DFT results

At the DFT-LDA level, CdN$_{2}$ in I4/mmm (remark: without LO-TO splitting) shows a highest optical phonon frequency at Γ of 2299 cm^-1.
According to PET-OMAD-S (machine-learned potential), PbGe in F-43m (remark: without LO-TO splitting) has a highest optical phonon frequency at Γ of 180 cm^-1.
At the r2SCAN meta-GGA level, AlZn in R$\bar{3}$m (in the unit cell of CdAl) (remark: without LO-TO splitting) shows a highest optical phonon frequency at Γ of 87 cm^-1.
According to r2SCAN meta-GGA, titanium trialuminide in I4/mmm (in the unit cell of VAl$_{3}$) (remark: without LO-TO splitting) has a highest optical phonon frequency at Γ of 397 cm^-1.
According to RPBE, NaYO2 in I41/amd (remark: without LO-TO splitting) has a highest optical phonon frequency at Γ of 397 cm^-1.
According to SevenNet-0+D3(BJ) (machine-learned potential), RuZrN$_{2}$ in R$\bar{3}$m (remark: without LO-TO splitting) has a highest optical phonon frequency at Γ of 381 cm^-1.
At the DFT (PBEsol) level, GeSi3C4 in P3m1 (remark: without LO-TO splitting) shows a highest optical phonon frequency at Γ of 894 cm^-1.
According to GFN1-xTB (tight binding), zinc-blende gallium nitride (+2.4% strain applied along the [001] axis) (remark: without LO-TO splitting) has a highest optical phonon frequency at Γ of 405 cm^-1. Experiment gives unstrained GaN (F-43m) a highest zone-centre phonon of 552 cm⁻¹.